Simulation summary

According to BEEF-vdW, rock-salt manganese(II) oxide has an a of 4.484 Å. Experimentally, it has a = 4.43 Å (NaCl type, 298 K, neutron diffraction).
At the r2SCANh level, cubic sodium (Na) in #229 shows a volume per atom of 37.7 Å³/atom. In the lab, Na (Im-3m) shows a volume of 37.98 Å³/atom (78 K, diffraction).
At the AM05 level, MnPd in Pm-3m shows a ΔHf of -0.23 eV/atom.
According to DFT-PBEsol, wurtzite cadmium selenide has a volume per atom of 28.1 Å³/atom. When it is measured, the volume is 28.05 Å³/atom (diffraction).
According to BEEF-vdW, B2 ZrCo in Pm-3m has a volume per atom of 16.5 Å³/atom. When it is measured, the volume is 16.09 Å³/atom (diffraction).
According to r2SCAN+D3, 2H-gallium(II) sulfide has an isotropic shear modulus of 22.7 GPa, a polycrystalline Young's modulus E of 56.3 GPa, an isotropic Poisson ratio ν of 0.240, an elastic constant C11 of 124 GPa, an elastic constant C12 of 32.1 GPa and an elastic constant C13 of 9.6 GPa. When it is measured, the C11 is 155 GPa (β, neutron scattering), the C12 is 33.2 GPa (β, single crystal, Brillouin scattering) and the C13 is 14.3 GPa (single crystal).
At the BEEF-vdW level, cubic thorium dioxide shows an elastic constant C33 of 342 GPa, an elastic constant C44 of 64.7 GPa and an elastic constant C66 of 64.7 GPa. Measurements on it find a C44 of 79.7 GPa (fluorite, single crystal).
At the r2SCAN0 level, HgSb4S8 in C2/c (on the r2SCAN+rVV10 structure) shows a theoretical Eg (direct) of 2.62 eV.
At the optB88-vdW level, C40 CrSi2 in P6222 shows a theoretical bandgap energy of 0.36 eV. In experiments on CrSi2 (P6222), the band gap is 0.35 eV.
According to revPBE, goslarite (ZnSO4·7H2O) has an isotropic shear modulus of 9.11 GPa, a polycrystalline Young's modulus E of 23.0 GPa, an isotropic Poisson ratio ν of 0.263, an elastic constant C11 of 30.7 GPa, an elastic constant C12 of 13.6 GPa and an elastic constant C13 of 10.0 GPa.
At the DFT (r2SCAN) level, aragonite calcium carbonate in #62 shows an electronic contribution to the dielectric constant of 2.76. Measurements on CaCO3 (calcite, R-3c) find an electronic permittivity of 2.182 (along c, extrapolated from visible refractive index, refractive index dispersion).
According to hybrid DFT (HSE06), orthorhombic lithium thioindate (LiInS2) in #33 has a ΔHf of -1.07 eV/atom.
According to revTPSS, tetragonal intermetallic Sc2Co in #140 has a total magnetic moment per atom of 0.00 μB per atom.
According to RPBE, Ba2InSbSe5 in Cmc21 has a theoretical bandgap energy of 0.89 eV. In experiments on Ba2InSbSe5 (Cmc21), the optical gap is 1.92 eV (at an unstated temperature).
At the PET-OMat (a learned potential that was trained on PBE), at its own relaxed structure and not DFT's level, tetragonal intermetallic HfAg in #129 shows a volume per atom of 19.6 Å³/atom.
At the r2SCAN+D4 level, beta-pyrochlore Os2CsO6 (remark: in its own antiferromagnetic order) shows a total magnetic moment per atom of 0.00 μB per atom.
At the DFT (LDA) level, orthorhombic lutetium nickel silicide (LuNiSi3) in #65 shows a longitudinal wave velocity vl of 6.19 km s⁻¹, a transverse sound speed cT of 3.68 km s⁻¹ and a ΘD of 491 K.
At the revTPSS level, hexagonal uranium diboride (UB2) in #191 shows an a of 3.060 Å and a cell parameter along the c axis of 3.970 Å. In the lab, it shows a = 3.131, c = 3.986 Å (hexagonal, B-poor).
According to r2SCANh, orthorhombic titanium(III) oxychloride (TiOCl) in #59 has an isotropic shear modulus of 21.2 GPa, a polycrystalline Young's modulus E of 51.3 GPa, an isotropic Poisson ratio ν of 0.210, an elastic constant C11 of 95.0 GPa, an elastic constant C12 of 28.2 GPa and an elastic constant C13 of 7.8 GPa.
According to HSEsol, chalcopyrite FeAgSe2 in #122 has a theoretical Eg (direct) of 1.72 eV.
According to DFT (r2SCAN), orthorhombic potassium cyanide in #59 has a volume per atom of 22.5 Å³/atom.
According to MS2, tetragonal thallium monosulfide in #140 has a ΔHf of -0.22 eV/atom. Experiment gives it a formation enthalpy of -52.72 kJ/mol (298 K).
According to r2SCAN0, chalcopyrite lithium indium telluride has a theoretical Eg (direct) of 3.23 eV. In experiments on it, the band gap is 1.5 eV (tetragonal, direct).
At the rVV10 level, orthorhombic zirconium tin sulfide (ZrSnS3) in #62 shows a ΔHf of -1.20 eV/atom.
According to hybrid DFT (HSE06), T′-neodymium cuprate in #139 has an electronic contribution to the dielectric constant of 4.72.
At the DFT-PBEsol level, tetragonal intermetallic NbIr in #123 shows an isotropic shear modulus of 117 GPa, a polycrystalline Young's modulus E of 307 GPa, an isotropic Poisson ratio ν of 0.319, an elastic constant C11 of 473 GPa, an elastic constant C12 of 147 GPa and an elastic constant C13 of 211 GPa. As measured, it has a Young's modulus of 268 GPa (L1_0).
At the DFT (r2SCAN) level, 1T-zirconium diselenide in #164 shows a ΔHf of -1.58 eV/atom.
According to DFT-PBEsol, CrB-type PtZr has a ΔHf of -1.10 eV/atom. In the lab, PtZr (Cmcm) shows a formation enthalpy of -190 kJ/mol.
At the DFT-PBE level, Ni in Fm-3m shows a longitudinal wave velocity vl of 6.05 km s⁻¹, a transverse sound speed cT of 3.28 km s⁻¹ and a ΘD of 486 K. In experiments on it, the longitudinal speed of sound is 5608 m/s (293 K, unmagnetized, soft), the transverse speed of sound is 3078 m/s (293 K, unmagnetized, hard) and the Debye temperature is 375 K (coarse-grained).
At the DFT (LDA) level, L12 scandium trialuminide shows an a of 4.032 Å. When it is measured, a = 4.1 Å (Cu3Au type).
At the BLYP level, rock-salt vanadium nitride in #225 shows a volume per atom of 9.1 Å³/atom. Experiment gives VN (Fm-3m) a volume of 8.82 Å³/atom (293 K, diffraction).
At the r2SCAN+rVV10 level, Hg3AsS4Br in P63mc shows a volume per atom of 25.0 Å³/atom.